crystal & symmetry & case & theory & remark & highest Γ-point phonon frequency [cm^-1] & experiment \\
\hline
CaGeO3 perovskite & Pnma & -0.75% biaxial strain in the (100) plane & DFT (PBEsol) & without LO-TO splitting & 761 & - \\
Cl2 I1 P1 Zn3 & Pm & - & MACE-MPA-0+D3(BJ) (machine-learned potential) & without LO-TO splitting & 354 & - \\
Mo2Ru3Ni & P-6m2 & +6.75% shear strain between [11-20] and [1-100] & SevenNet-l3i5 (machine-learned potential) & without LO-TO splitting & 240 & - \\
Br1 Cl2 I1 & P-1 & - & DFT-LDA & without LO-TO splitting & 292 & - \\
Y2CoAl3 & Cm & - & PET-OMat-S (machine-learned potential) & without LO-TO splitting & 341 & - \\
Co7Cu & Fm-3m & - & MACE-MPA-0 (machine-learned potential) & without LO-TO splitting & 263 & - \\
Mo1 N6 W2 & C222 & at a pressure of 1 GPa & r2SCAN meta-GGA & without LO-TO splitting & 1200 & - \\
calcium ferrite-type SrIn$_{2}$O$_{4}$ & - & (010) in-plane biaxial strain of -1% & DFT (PBEsol) & without LO-TO splitting & 597 & - \\
C2 F4 & P2$_{1}$/c & at a pressure of 1 GPa & rVV10 & without LO-TO splitting & 1836 & - \\
Co1 Si1 Ti1 & P4/nmm & at a pressure of 15 GPa & SevenNet-l3i5 (machine-learned potential) & without LO-TO splitting & 437 & - \\
Ir2 Pd1 Zn4 & I4/mmm & - & DFT (PBEsol) & without LO-TO splitting & 265 & - \\
F6 Hf1 Sr1 & R-3m & - & DFT (PBEsol) & without LO-TO splitting & 610 & - \\
Be1 Cd1 Se1 Te1 & Pmm2 & under uniaxial strain of +1.5% in the [001] direction & DFT (PBEsol) & without LO-TO splitting & 469 & - \\
As1 La1 O4 & I4$_{1}$/a & at a pressure of 1.5 GPa & r2SCAN meta-GGA & without LO-TO splitting & 837 & - \\
Tl4BiSb3 & I4/mmm & - & HSE06+D3(BJ) & without LO-TO splitting & 100 & - \\
hexagonal WC & P-6m2 & (11-20) in-plane biaxial strain of -3% & r2SCAN meta-GGA & without LO-TO splitting & 681 & - \\
Al3 As1 In1 P3 & Pmm2 & - & DFT (PBEsol) & without LO-TO splitting & 434 & - \\
Bi3S3O2 & I4/mmm & +3% uniaxial strain along [100], other dimensions held & rVV10 & without LO-TO splitting & 479 & - \\
Au1 K4 Rb1 Sb2 & R-3m & - & r2SCAN meta-GGA & without LO-TO splitting & 168 & - \\
Al1 As1 Ga6 Sb6 & Imm2 & +1% [100] uniaxial strain, lateral dimensions fixed & PET-OMAD-S (machine-learned potential) & without LO-TO splitting & 315 & - \\
Al4 As2 N1 P1 & P-42m & (001) biaxial strain, ε$_{∥}$ = +2%, ε$_{⊥}$ = 0 & DFT (PBEsol) & without LO-TO splitting & 465 & - \\
S2 Sn1 & Fd-3m & -3.6% [001] uniaxial strain, lateral dimensions fixed & DFT (PBEsol) & without LO-TO splitting & 325 & unstrained S2 Sn1 (P-3m1): highest zone-centre phonon = 339 cm⁻¹ (single crystal, room-temperature far-infrared reflectivity) \\
B2 P1 Sb1 & R3m & under uniaxial strain of +2% in the [11-20] direction & r2SCAN meta-GGA & without LO-TO splitting & 779 & - \\
K1 Na1 P2 Zn2 & P4mm & - & DFT-LDA & without LO-TO splitting & 299 & - \\
Au2 Ga1 Sb1 & R3m & - & MACE-MPA-0 (machine-learned potential) & without LO-TO splitting & 119 & - \\
C1 N2 Zn1 & R-3m & - & PET-MAD-S 1.6 (machine-learned potential) & without LO-TO splitting & 2011 & - \\
O4 Os1 & I-42m & at a pressure of 4 GPa & rVV10 & without LO-TO splitting & 974 & - \\
As3 Ga5 N2 & R3m & at a pressure of 9 GPa & DFT (PBEsol) & without LO-TO splitting & 640 & - \\
L21 NbRu$_{2}$Al & - & (001) in-plane biaxial strain of +1.5% & HSE06 hybrid DFT & without LO-TO splitting & 312 & - \\
Mg1 S2 Se1 Zn2 & Imm2 & - & r2SCAN meta-GGA & without LO-TO splitting & 370 & - \\
Al1 As3 Ga3 Sb1 & R3m & - & GFN1-xTB (tight binding) & without LO-TO splitting & 311 & - \\
Sr2Li2CoO2S2 & I4/mmm & - & MACE-MPA-0 (machine-learned potential) & doubtful: it relaxed to a cell whose proportions differ from the given one's by over 8%; without LO-TO splitting & 489 & - \\